FeB-type MnB | DFT (PBEsol) | cell volume per atom: 8.1 Å3/atom; vs measured: volume = 8.58 Å³/atom (diffraction)
Al2In2P3As (space group Pm) | GFN1-xTB (tight binding) | cell volume per atom: 23.9 Å3/atom
Al2NiCo (space group Pmm2) | DFT (PBE) | cell volume per atom: 12.5 Å3/atom
ZrHf4N5 (space group Immm) | DFT (r2SCAN) | cell volume per atom: 11.6 Å3/atom
NbTaO5 (space group Pmc2_1) | DFT (LDA) | cell volume per atom: 16.7 Å3/atom
zinc-blende SnC | DFT (PBEsol) | cell volume per atom: 15.9 Å3/atom
RuAl2 (space group I4/mmm) | MACE-MPA-0 (machine-learned potential) | cell volume per atom: 13.8 Å3/atom
Ta2InLuO8 (space group P2) | DFT (r2SCAN) | cell volume per atom: 12.3 Å3/atom
BaSrTi2O6 (space group P4/mmm) | SevenNet-0 (machine-learned potential) | cell volume per atom: 12.7 Å3/atom
Fe4B3 (space group C2/c) | DFT (PBE) | cell volume per atom: 8.5 Å3/atom
In3Na (space group Fm-3m) | DFT (LDA) | cell volume per atom: 23.9 Å3/atom
ZrHf2C3 (space group C2/m) | DFT (PBE) | cell volume per atom: 12.7 Å3/atom
Al5BP6 (space group P31m) | vdW-DF2 | cell volume per atom: 20.3 Å3/atom
PdAgAu2 (space group P-6m2) | MACE-MPA-0 (machine-learned potential) | cell volume per atom: 17.3 Å3/atom
PtSnS2Se2 (space group P2/m) | PBE+D3(BJ) | cell volume per atom: 21.6 Å3/atom
PtAuSn6Ge2 (space group P1) | PET-OMat-S (machine-learned potential) | cell volume per atom: 24.0 Å3/atom
orthorhombic BaCl2 (space group Pnma) | DFT (PBEsol) | cell volume per atom: 28.4 Å3/atom; vs measured: volume = 29.24 Å³/atom (diffraction)
ZnMgO2 (space group R-3m) | DFT (PBE) | cell volume per atom: 9.9 Å3/atom
Bi4Pt4Sc3Y (space group P-43m) | DFT (r2SCAN) | cell volume per atom: 23.4 Å3/atom
AlIn2As2Sb (space group Imm2) | SevenNet-0+D3(BJ) (machine-learned potential) | cell volume per atom: 28.5 Å3/atom
GaInTe5 (space group I-4) | DFT (PBEsol) | cell volume per atom: 31.7 Å3/atom
NaAsH6 (space group R-3m) | PET-OMat-S (machine-learned potential) | cell volume per atom: 9.7 Å3/atom
Si8GeCSn6 (space group Amm2) | GFN1-xTB (tight binding) | cell volume per atom: 23.3 Å3/atom
Ga3PSb2 (space group Imm2) | DFT (PBE) | cell volume per atom: 26.6 Å3/atom
Li4Cl3I (space group R-3m) | DFT (LDA) | cell volume per atom: 18.0 Å3/atom
CsVF4 (space group P-62m) | PET-OMat-S (machine-learned potential) | cell volume per atom: 18.9 Å3/atom
LaBr2Cl (space group Pm) | r2SCAN+D3(BJ)-ATM | cell volume per atom: 29.5 Å3/atom
LaSbTe (space group P4/nmm) | PET-OMat-S (machine-learned potential) | cell volume per atom: 31.4 Å3/atom
Pd (space group Fm-3m) | revTPSS | cell volume per atom: 14.6 Å3/atom; vs measured: volume = 14.75 Å³/atom (diffraction)
Au5Sr (space group P6/mmm) | PET-OMat-S (machine-learned potential) | cell volume per atom: 21.9 Å3/atom; vs measured: volume = 21.10 Å³/atom (diffraction)
Pb3CaI8 (space group P-3m1) | PET-OMat-S+D3(BJ) (machine-learned potential) | cell volume per atom: 41.2 Å3/atom
Fe4Pt2NiPdB4 (space group Amm2) | PET-OMat-S (machine-learned potential) | cell volume per atom: 10.4 Å3/atom